Ge4Si [C2/m] by HSE06@PBE → calculated minimum direct band gap 1.236 eV; vs experimental value: Si0.2Ge0.8 (hexagonal (lonsdaleite, 2H) random alloy, P63/mmc): band gap = 0.57 eV (nanostructure, 4 K, photoluminescence)
(001) PtZrSi surface [Pnma], 3.8 Å thick film by PBEsol → γ_surf 2.33 J/m2
GeSi₃ [P3m1], neutral Ge self-interstitial (Geᵢ), supercell size: 36 atoms by PBE (remark: doubtful) → total magnetization of the cell 0.248 μB, largest local magnetic moment (spin contribution) 0.027 μB
(110) TiHfSi₄ surface [F222], 4.2 Å thick film by AM05 → electron work function 3.33 eV
(112̄0) Mg₄SSe₃ surface [P6̄m2], 4.5 Å thick film by HSE06@PBE → ionization energy 6.48 eV
Au [Fm-3m], neutral O interstitial, 27-atom cell by PBE → largest displacement magnitude among host-lattice atoms 0.298 angstrom
Zr₃HfO₈ [Pmm2], neutral O vacancy (VO) (site 1 of 6), 24-atom cell, chemical potentials of the pure elements by LDA (remark: doubtful: it includes the strain energy of another functional's geometry) → defect formation enthalpy ΔH_f 6.62 eV
(0001) AlVO₃ surface [R3̄], 9.1 Å thick film by r2SCAN → calculated band-gap energy 0.00 eV
(010) SiGe₂N₄ surface [P2₁/m], 4.5 Å thick film by PBEsol → electron affinity 5.45 eV
Ni4AuCuSn2 [R-3m] by r2SCAN → unit cell dimension a 4.249 angstrom, cell length c 21.05 angstrom
(010) Nb₅TaP₆ surface [Imm2], 15.1 Å thick film by r2SCAN (remark: doubtful: it includes the strain energy of another functional's geometry) → γ_surf 2.80 J/m2
(110) SiCO₄ surface [C222₁], 4.4 Å thick film by HSE06@PBE → calculated minimum direct band gap 8.567 eV
AlGa₄P₃As₂ [Imm2], Ge dopant on a Ga site (GeGa) (next to 1 As and 3 P), 12.5% Ge substitution by PBE → calculated width of the largest electronic gap close to E_F 0.533 eV, calculated energy gap between occupied and unoccupied states 0.000 eV
Mg8S7Se [P3m1], neutral S vacancy (site 6 of 7), 48-atom cell, from the pure elements by PBE (remark: doubtful: it includes the strain energy of another functional's geometry) → defect formation enthalpy ΔH_f 3.92 eV
WGeSi [Fmm2], neutral Ge vacancy (VGe) (next to 2 Ge, 3 Si and 5 W), 27-atom cell, chemical potentials of the pure elements by PBE → defect formation enthalpy ΔH_f 1.53 eV
In2Ga4P2SbAs3 [P1] by LDA → ΔE_f -0.27 eV atom⁻¹